First-principles data

Formula & Symmetry & Case & Functional & Remark & Highest zone-center phonon [cm-1] & expt. \\
\hline
LaPtYZn & Amm2 & - & PBEsol & without LO-TO splitting & 175 & - \\
AuGa2In & P4/mmm & - & PET-OMat-S (machine-learned potential) & without LO-TO splitting & 131 & - \\
4H-Ag & - & (0001) biaxial strain, ε = -1% & PET-OMAD-S (machine-learned potential) & without LO-TO splitting & 176 & - \\
Ta4Cr3 & P6/mmm & - & r2SCAN & without LO-TO splitting & 308 & - \\
zinc-blende BP & F-43m & +3% shear strain between [110] and [001] & PBEsol+D3(BJ) & without LO-TO splitting & 843 & unstrained BP (zinc blende, F-43m): highest zone-centre phonon 794 cm⁻¹ (300 K, Raman scattering) \\
Cu2MgO4Si & C2/m & - & r2SCAN+D3(BJ) & without LO-TO splitting & 800 & - \\
NbTaC & P21/m & - & PBEsol & without LO-TO splitting & 672 & - \\
AlPt & Pmmn & - & EAM (force field) & doubtful: it relaxed to a cell whose proportions differ from the given one's by over 8%; without LO-TO splitting & 299 & - \\
Ag3Se4V & P-43m & - & r2SCAN & without LO-TO splitting & 307 & - \\
GeHfO4 & I41/amd & - & PBEsol & without LO-TO splitting & 897 & - \\
F6HSnTl & P1 & - & PBEsol & without LO-TO splitting & 1595 & - \\
Br4KPdRb & Pmmm & at p = 6 GPa & vdW-DF2 & without LO-TO splitting & 233 & - \\
NiPtSi & P3m1 & - & MACE-MPA-0 (machine-learned potential) & without LO-TO splitting & 350 & - \\
B2S6SnTi & R-3 & (0001) biaxial strain, ε = +1% & HSE06 & without LO-TO splitting & 822 & - \\
O4SnZr & Cmmm & - & HSE06 & without LO-TO splitting & 775 & - \\
ordered Cd0.25Zn0.75Te & R3m & uniaxially strained by +4.5% along [11-20], zero transverse strain & r2SCAN & without LO-TO splitting & 185 & - \\
L12 Rh3Zr & Pm-3m & (111) biaxial strain, ε = +3.6% & HSE06 & without LO-TO splitting & 215 & - \\
Ti6PtAl & Pm-3 & - & PBEsol & without LO-TO splitting & 310 & - \\
monoclinic Cu2SiS3 & Cc & - & HSE06 & without LO-TO splitting & 572 & - \\
ordered TaTiGe0.5Si0.5 & P4mm & +2.25% shear deformation between [110] and [001] & PET-OMAD-S (machine-learned potential) & without LO-TO splitting & 394 & - \\
W2S3Te & P3m1 & +2% uniaxial strain along [11-20], other dimensions held & rVV10 & without LO-TO splitting & 394 & - \\
Cl6HgNa2Sn & R3 & - & PBEsol & without LO-TO splitting & 230 & - \\
ordered MgS0.8Te0.2 & I-4m2 & - & SG4 & without LO-TO splitting & 380 & - \\
GaHfPt2 & P63/mmc & in the TiPt2Ga lattice & PBEsol & without LO-TO splitting & 254 & - \\
ordered Cs0.5K0.5HI2 & I422 & - & r2SCAN & without LO-TO splitting & 756 & - \\
Ti5Ga & Cmmm & +1% uniaxial strain along [001] & PBEsol & without LO-TO splitting & 257 & - \\
NbZn2Ga & P4/mmm & - & HSE06 & without LO-TO splitting & 249 & - \\
AsCrS4 & C2/m & - & rVV10 & without LO-TO splitting & 331 & - \\
alpha-Co & P63/mmc & +3% shear deformation between [1-100] and [0001] & PBEsol & without LO-TO splitting & 270 & - \\
Ruddlesden-Popper O4Sr2Ti & I4/mmm & +3.6% shear deformation between [110] and [001] & r2SCAN & without LO-TO splitting & 565 & unstrained O4Sr2Ti (I4/mmm): highest zone-centre phonon 578 cm⁻¹ (powder, Raman) \\
AsCd2O6Y & R3 & - & r2SCAN & without LO-TO splitting & 739 & - \\
NTi2 & R-3m & in the Mo2N lattice & PBEsol & without LO-TO splitting & 661 & - \\